Calculated properties

| Crystal | Symmetry | Case | Functional | Remark | Result | measured |
|---|---|---|---|---|---|---|
| Ag₂CdSiS₄ | Pc | - | r²SCAN | - | theoretical Eg^dir 1.93 eV | Ag2CdSiS4 (Pmn21): band gap = 2.56 eV (powder, diffuse reflectance) |
| Ni₃AlO₆ | P-3m1 | - | r2SCAN+U | the magnetic order is undecided | maximum local magnetic moment 1.67 μ_B; magnetic polarization J 0.35 T; absolute value of the spin polarization at EF 100 %; min(E_non-FM) − EFM 6 meV per magnetic atom | - |
| Mg₂VO₃ | P-3m1 | - | Boltzmann equation in r2SCAN+U | - | off-diagonal share of the phonon thermal conductivity at 300 K in an r2SCAN+U BTE calculation 0.73 %; mean fractional phonon linewidth ⟨Γ/ω⟩ at T = 300 K from r²SCAN+U 0.6 % | - |
| Ga₂GeTe | I-42d | start: r²SCAN | GW (G₀W₀@r2SCAN) | - | theoretical energy band gap 1.33 eV | - |
| Ca₂Ru₃O₈ | C2/m | - | HSE06 | without scattering by spins, k-mesh untested | phonon thermal conductivity along a at 300 K from the BTE with HSE06 force constants 8.08 W/m-K; HSE06-BTE κl ∥ b at 300 K 15.91 W/m-K; HSE06 κph(300 K) along the crystallographic c axis from the Peierls–Boltzmann equation 11.19 W/m-K; average lattice thermal conductivity without isotope scattering at 300 K from the Boltzmann transport equation using HSE06 11.83 W/m-K; κL along the highest-κL direction (BTE, HSE06, 300 K) 15.91 W/m-K | - |
| YMn2B6 | Immm | - | r²SCAN | - | mass per unit volume 5.34 g/cm^3; E_compound − E_competing phases 5 meV atom⁻¹; cohesive energy of the solid 5.87 eV atom⁻¹; total density of states (TDOS) at EF 0.19 per eV per atom | - |
| Y₄IrIn | F-43m | (110) face | r²SCAN | - | surface energy σ 1.20 J/m2 | - |
| ThIr₃B₂ | P6/mmm | - | PBEsol | - | modulus of rigidity (G) 137 GPa; Young's modulus (Y) 352 GPa | - |
| bridgmanite (MgSiO3) | Pnma | - | Boltzmann equation in r2SCAN | - | relative coherence contribution to the lattice thermal conductivity at 300 K (BTE, r2SCAN) 5.24 %; max/min LTC anisotropy at 300 K (DFT-r2SCAN + BTE) 1.09; smallest eigenvalue of the κL tensor at 300 K (r2SCAN-BTE) 15.13 W/m-K; mean relative spectral width of the phonon modes at 300 K from Boltzmann transport theory at the r²SCAN level 1.16 %; orientation-averaged phonon thermal conductivity at 300 K from r²SCAN Boltzmann transport calculations 15.90 W/m-K; average lattice thermal conductivity at 300 K for a grain size of 20 nm (r2SCAN) 6.6 W/m-K | thermal conductivity = 5.1 W/(m K) (perovskite, polycrystal, 298 K, thermal diffusivity) |
| Ti₂VO₄ | C2/c | - | r2SCANh | - | average volume per atom 11.1 Å³/atom | - |
| Ta₃MnFe₈ | R3m | - | r²SCAN | - | average volume per atom 13.2 Å³/atom | - |
| Ca₃Nb₂O₈ | R-3m | - | r2SCANh | - | net magnetization 0.00 Bohr magnetons per atom | - |
| cesium tetrabromogallate (CsGaBr₄) | Pnma | - | HSE06 | - | theoretical Eg^dir 4.75 eV | - |
| Y2Te3 | Fddd | - | HSE06 | - | κL along the highest-κL direction (BTE, HSE06, 300 K) 2.64 W/m-K; κL enhancement of the isotopically pure crystal over natural abundance at 300 K in HSE06 0.9 % | - |
| Sm₃Co₆Sn₅ | Immm | - | r²SCAN | - | modulus of rigidity (G) 53 GPa; Young's modulus (Y) 134 GPa | - |
| In₄AsP₃ | P-43m | - | HSE06 | - | theoretical energy band gap 1.09 eV | - |
| Hf₂VAl₃ | P6₃/mmc | - | r²SCAN | - | net magnetization 0.34 Bohr magnetons per atom | - |
| AgBi3 | Imm2 | - | r2SCAN+rVV10 | - | signed spin polarisation of the current (majority +, minority −) 0.00 %; Fermi velocity (RMS average) 9.45 10⁵ m/s; minimum plasma frequency over all directions 4.88 eV; electron mean free path–resistivity product λρ_0 14.1 10⁻¹⁶ Ω m²; resistivity–mean free path product along the most favorable axis 10.3 10⁻¹⁶ Ω m²; ρ0λ along the worst transport axis 19.7 10⁻¹⁶ Ω m² | - |
| kesterite-type CZSiS | - | - | r2SCANh, of the electrons alone, at long wavelengths | - | birefringence Δn 0.018; optical index n 2.495 | - |
| SnSe₃ | P2₁/m | - | r2SCAN+rVV10 | - | mass per unit volume 5.42 g/cm^3; E_compound − E_competing phases 153 meV atom⁻¹; cohesive energy of the solid 3.07 eV atom⁻¹; total density of states (TDOS) at EF 0.14 per eV per atom | - |
| Ca₂BiScO₆ | P2₁/c | (001) face | r²SCAN | - | surface energy σ 1.24 J/m2 | - |
| Ga₃O₃N | R-3m | - | HSE06 | - | phonon thermal conductivity along a at 300 K from the BTE with HSE06 force constants 14.48 W/m-K; HSE06-BTE κl ∥ b at 300 K 14.48 W/m-K; HSE06 κph(300 K) along the crystallographic c axis from the Peierls–Boltzmann equation 14.77 W/m-K; mean free path above which phonons carry half of the heat at 300 K (Boltzmann transport, HSE06) 118.7 nm; average lattice thermal conductivity without isotope scattering at 300 K from the Boltzmann transport equation using HSE06 14.69 W/m-K; 4ph share of the total scattering rate of heat-carrying phonons at 300 K (HSE06 phonon BTE) 8.5 % | - |
| MgZnS₂ | Pna2₁ | temperature: 300 | r²SCAN | - | highest principal lattice thermal conductivity (LTC) at 300 K from an r2SCAN phonon BTE calculation 13.77 W/m-K; average LTC at 300 K excluding isotope scattering, from r2SCAN Boltzmann transport calculations 13.02 W/m-K; four-phonon contribution to the total scattering rate of heat-carrying phonons at 300 K (r2SCAN) 8.3 %; Λ50 at 300 K (phonon BTE, r2SCAN) 180.9 nm; lattice thermal conductivity along the a axis at 300 K from the Boltzmann transport equation with r2SCAN 11.70 W/m-K; b-axis κl at T = 300 K obtained by solving the BTE with the r²SCAN functional 12.34 W/m-K | - |
| Mg3HgTe4 | P-43m | - | a fit to the RPA's screening (on r2SCAN's bands) | - | range-separation parameter μ 1.09 Å⁻¹ | - |
| Sc3InS6 | I41/amd | - | r2SCAN+rVV10 | - | mass per unit volume 3.23 g/cm^3; E_compound − E_competing phases 20 meV atom⁻¹; cohesive energy of the solid 5.19 eV atom⁻¹ | - |
| SrV4O9 | P4/n | - | Boltzmann equation in r2SCAN+U | without scattering by spins | κ_lat anisotropy ratio (max/min) at 600 K from BTE calculations using r2SCAN with a Hubbard U correction 2.42; κ_lat along the lowest-conductivity axis (T = 600 K, BTE, r²SCAN+U) 1.86 W/m-K; mean phonon thermal conductivity κph at 600 K calculated using r2SCAN with a Hubbard U correction 3.63 W/m-K | - |
| Fe₃Co₇ | P4/mmm | - | Meep, on r2SCAN | - | ER of the wire-grid polarizer (WGP) at 365 nm 36.2 dB; wire-grid polarizer transmittance at 365 nm 67 % | - |
| CsAgO | I4/mmm | - | r²SCAN | - | formation enthalpy -0.87 eV atom⁻¹ | - |
| MgMnPF | P4/nmm | - | r²SCAN | - | theoretical energy band gap 0.19 eV | - |
| CsAgZrTe3 | Cmcm | - | r2SCAN+rVV10 | - | average volume per atom 33.1 Å³/atom | - |
| ZrRuSi | P-62m | - | r²SCAN | - | signed spin polarisation of the current (majority +, minority −) 0.00 %; minimum plasma frequency over all directions 2.12 eV; largest principal plasma frequency 6.36 eV; electron mean free path–resistivity product λρ_0 15.3 10⁻¹⁶ Ω m²; resistivity–mean free path product along the most favorable axis 6.7 10⁻¹⁶ Ω m²; ρ0λ along the worst transport axis 42.5 10⁻¹⁶ Ω m² | - |
| Ge₂Te₃ | P-31m | - | r2SCAN+rVV10 | - | Λ50 at 300 K (phonon BTE, r2SCAN) 30.9 nm; four-phonon scattering fraction for heat-carrying modes at 300 K from the Boltzmann transport equation with r2SCAN 6.0 % | - |